{"compound": "Cl4 Co1 Li2", "space_group": "Cmmm, #65", "system": "uniaxial [100] strain of +1.6%", "method": "r2SCAN", "remark": "without LO-TO splitting", "highest zone-center phonon [cm-1]": 365}
{"compound": "Cd1 O6 Sn2 Zn1", "space_group": "R3, #146", "method": "PBEsol", "remark": "without LO-TO splitting", "highest zone-center phonon [cm-1]": 601}
{"compound": "zirconium ditelluride", "system": "sheet, strained +1.5% along both in-plane axes", "method": "PBEsol", "remark": "without LO-TO splitting", "highest zone-center phonon [cm-1]": 213}
{"compound": "zirconium titanate", "space_group": "I-4m2, #119", "system": "uniaxial [001] strain of +1.5%", "method": "rigid-ion Morse (force field)", "remark": "without LO-TO splitting", "highest zone-center phonon [cm-1]": 942, "expt.": "unstrained ZrTiO4 (alloy, Pbcn): highest zone-centre phonon 799 cm⁻¹ (Raman spectroscopy)"}